Compound; Space group; Case; Method; Result; experiment
monoclinic ordered Cd₀.₅Zn₀.₅Se₀.₈₇₅Te₀.₁₂₅; Pm, no. 6; neutral vacancy on the selenium sublattice (site 5 of 7), 32-atom cell, from the pure elements; r²SCAN+D3(BJ)-ATM; ΔEf 2.96 eV; -
NiTaO4; I41md; (110) surface, 9.3 Å film; PBEsol+U; net magnetization 0.17 μ_B/atom; -
Ba3V2O8; R-3m; Ge substituting for V, 1 in 8; vdW-DF-cx; "total spin magnetic moment of the cell 1 Bohr magnetons; highest spin moment of any atom 0.379 Bohr magnetons"; -
monoclinic ZrO₂; -; -; HSE06; computed bandgap energy 5.29 eV; band gap = 5.5 eV